Computed values

Crystal & Space group & System & observed & Functional & Remark & Result \\
\hline
ZrSi2 & Cmcm & (011) surface, outer planes as cut: Zr/Si/Si/Zr at depths of 0.0/0.2/0.6/0.8 Å, axes: 3.7 × 14.8 × 3.7 Å & ZrSi2 (Cmcm): work function 3.95 eV & optB88-vdW//rev-vdW-DF2 & not checked against measurements & work function Φ 4.0 eV \\
Al$_{3}$Ni$_{2}$(10-11) surface & P-3m1, no. 164 & outer planes as cut: Ni/Ni/Al/Al2 at depths of 0.0/0.1/1.4/1.5 Å, axes: 4.0 × 4.0 × 4.9 Å & - & r2SCAN+rVV10//rev-vdW-DF2 & not checked against measurements & work function Φ 4.4 eV \\
Rh (rhodium metal) & Fm-3m, no. 225 & (5 -1 1) face, miscut from (100), without reconstruction & - & LDA on rescaled PBEsol geometries & not checked against measurements & work function Φ 5.3 eV \\
VSi$_{2}$ (vanadium disilicide) & P6$_{2}$22, no. 180 & (10-12) face, outer planes as cut: Si/VSi/V/VSi at depths of 0.0/0.4/0.8/1.2 Å & VSi2 (P6222): work function 3.2 eV (298 K) & rev-vdW-DF2 & not checked against measurements & work function Φ 4.5 eV \\
Cu (copper) & Fm-3m, no. 225 & brittle cleavage along a (111) sheet of Be solutes occupying Cu lattice sites, beryllium sheet concentration 4.52/nm², equivalent to 1 in every 4 primitive planar cells, neutral supercell, split at an interlayer distance of 2.06 Å and then relaxed, Be on the exposed face & - & r2SCAN & - & work function Φ (of the face with Be) 4.9 eV \\
Al$_{3}$Sc (scandium trialuminide) & Pm-3m, no. 221 & (110) face, outer planes as cut: AlSc/Al2/AlSc/Al2 at depths of 0.0/1.4/2.9/4.3 Å & - & rev-vdW-DF2 & not checked against measurements & work function Φ 3.8 eV \\
NiSi (nickel monosilicide) & Pnma, no. 62 & (111) face, outer planes as cut: Ni/Si/Ni/Ni at depths of 0.0/0.2/1.0/1.2 Å, axes: 5.2 × 3.4 × 5.6 Å & NiSi (Pnma): work function 4.82 eV & RPBE//rev-vdW-DF2 & not checked against measurements; the surface reconstructs far from this termination & work function Φ 4.6 eV \\
TiN (titanium nitride) & Fm-3m, no. 225 & (113) face, off-axis (111) (N termination), non-reconstructed, step termination of lowest PBEsol energy at midpoint μ, min. coordination 3 at N, nitrogen deficiency of 0.33 atoms/period after accounting for bulk and terraces & TiN (Fm-3m): work function 3.74 eV & LDA on rescaled PBEsol geometries & not checked against measurements & work function Φ 4.8 eV \\
Mo(110) under 3% of biaxial compression & - & - & - & RPBE & - & work function Φ 4.6 eV \\
Ta(110) with one in four surface atoms substituted by Ga & - & - & - & r2SCAN+rVV10 & the added element's arrangement is assumed & work function Φ 4.5 eV \\
ScSi (scandium monosilicide) & Cmcm, no. 63 & (100) face, axes: 4.0 × 9.9 × 3.7 Å & - & rev-vdW-DF2 & not checked against measurements & work function Φ 4.1 eV \\
Ru (ruthenium) & P6$_{3}$/mmc, no. 194 & (10-12) face, non-reconstructed, misoriented from (10-11), terraces capped by a narrowly spaced plane pair, second most energetically favorable edge termination at the PBEsol level, its lowest-coordination site being Ru with 7 nearest neighbors & Ru (hcp, P63/mmc): work function 4.8 eV (polycrystal) & PBEsol & not checked against measurements & work function Φ 4.6 eV \\
Pd(100) surface & - & - & - & PBEsol & - & work function Φ 5.2 eV \\
Co (cobalt) & P6$_{3}$/mmc, no. 194 & (1 1 -2 10) face, miscut from (0001), without reconstruction & - & LDA on rescaled PBEsol geometries & not checked against measurements & work function Φ 4.9 eV \\
TiSi (titanium monosilicide) & Pnma, no. 62 & (101) face, outer planes as cut: TiSi/Ti/Ti/TiSi at depths of 0.0/1.0/1.4/2.4 Å, axes: 6.5 × 3.6 × 5.0 Å & - & rev-vdW-DF2 & not checked against measurements & work function Φ 4.4 eV \\
Al3Ti & I4/mmm & (101) surface, outer planes as cut: Al/Al/Ti/Al at depths of 0.0/0.9/1.8/2.6 Å, axes: 3.8 × 3.8 × 8.6 Å & - & RPBE//rev-vdW-DF2 & not checked against measurements & work function Φ 3.9 eV \\
Ni2Si & Pnma & (111) surface, outer planes as cut: Si/Ni/Ni/Ni at depths of 0.0/0.6/0.7/0.9 Å, axes: 5.0 × 3.7 × 7.0 Å & Ni2Si (Pnma): work function 4.9 eV & r2SCAN+rVV10//rev-vdW-DF2 & not checked against measurements & work function Φ 5.0 eV \\
bare CoSi2(111), ending in a Si-Co-Si trilayer & - & - & - & r2SCAN on r2SCAN+rVV10 geometries & - & work function Φ 5.3 eV \\
PtAl$_{2}$ (platinum dialuminide) & Fm-3m, no. 225 & (331) face, outer planes as cut: Al/Pt/Al/Al at depths of 0.0/0.3/0.7/1.4 Å & - & r2SCAN+rVV10//rev-vdW-DF2 & not checked against measurements & work function Φ 4.5 eV \\
RhSi (rhodium silicide) & Pnma, no. 62 & (001) face, outer planes as cut: Rh/Rh/Si/Si at depths of 0.0/0.6/1.5/2.3 Å, axes: 5.6 × 3.1 × 6.4 Å & - & rev-vdW-DF2 & not checked against measurements & work function Φ 4.7 eV \\
PdAl & P213 & (201) surface, outer planes as cut: Al/Al/Al/Al at depths of 0.0/0.3/0.7/1.0 Å & - & rev-vdW-DF2 & not checked against measurements & work function Φ 4.2 eV \\
Al$_{3}$Ta (tantalum trialuminide) & I4/mmm, no. 139 & (101) face, outer planes as cut: Ta/Al/Al/Al at depths of 0.0/0.9/1.8/2.6 Å, axes: 3.8 × 3.8 × 8.6 Å & Al3Ta (phase not stated): work function 3 eV (1500 K, approximate) & optB88-vdW//rev-vdW-DF2 & not checked against measurements & work function Φ 3.7 eV \\
Ir (iridium) & Fm-3m, no. 225 & (112) face, miscut from (111), without reconstruction & Ir (fcc, Fm-3m): work function 5.27 eV & PBEsol & not checked against measurements & work function Φ 5.4 eV \\
AlCu(100) surface & C2/m, no. 12 & outer planes as cut: Al/Al/Cu/AlCu at depths of 0.0/0.3/0.5/1.5 Å, axes: 12.1 × 4.1 × 6.9 Å & - & RPBE//rev-vdW-DF2 & not checked against measurements & work function Φ 4.2 eV \\
IrSi (iridium monosilicide) & Pnma, no. 62 & (111) face, outer planes as cut: Si/Ir/Ir/Si at depths of 0.0/0.8/1.1/1.9 Å, axes: 5.6 × 3.3 × 6.3 Å & IrSi (Pnma): work function 5.08 eV (photoemission in UHV) & r2SCAN+rVV10//rev-vdW-DF2 & not checked against measurements; the surface reconstructs far from this termination & work function Φ 5.0 eV \\
RuSi (ruthenium monosilicide) & Pm-3m, no. 221 & (211) face & - & rev-vdW-DF2 & not checked against measurements & work function Φ 4.8 eV \\
CoSi (cobalt monosilicide) & P2$_{1}$3, no. 198 & (301) face, outer planes as cut: Si/Si/Si2/Co at depths of 0.0/0.1/0.3/0.6 Å & CoSi (P213): work function 4.87 eV (polycrystal) & rev-vdW-DF2 & not checked against measurements & work function Φ 4.9 eV \\
Rh$_{2}$Si(110) surface & Pnma, no. 62 & outer planes as cut: Rh/Si/Si/Rh at depths of 0.0/0.2/0.4/0.6 Å, axes: 5.5 × 3.9 × 7.4 Å & - & RPBE//rev-vdW-DF2 & not checked against measurements & work function Φ 4.4 eV \\
TiSi$_{2}$ (titanium disilicide) & Fddd, no. 70 & (111) face, outer planes as cut: Ti/Si/Si/Si at depths of 0.0/0.3/1.3/1.5 Å, axes: 4.8 × 8.3 × 8.5 Å & TiSi2 (Fddd): work function 3.95 eV & r2SCAN+rVV10//rev-vdW-DF2 & not checked against measurements & work function Φ 3.4 eV \\
AlIr(100) surface & Pm-3m, no. 221 & outer planes as cut: Ir/Al/Ir/Al at depths of 0.0/1.5/3.0/4.5 Å & - & RPBE//rev-vdW-DF2 & not checked against measurements & work function Φ 4.7 eV \\
CuAl2 & I4/mcm & (111) surface, outer planes as cut: Al/Al2/Al/Cu2 at depths of 0.0/0.6/1.2/1.4 Å, axes: 6.0 × 6.0 × 4.9 Å & - & optB88-vdW//rev-vdW-DF2 & not checked against measurements & work function Φ 4.3 eV \\
Ag (silver) & Fm-3m, no. 225 & (775) face, miscut from (111), without reconstruction & Ag (fcc, Fm-3m): work function 4.3 eV & r2SCAN+rVV10 on rescaled PBEsol geometries & not checked against measurements & work function Φ 4.4 eV \\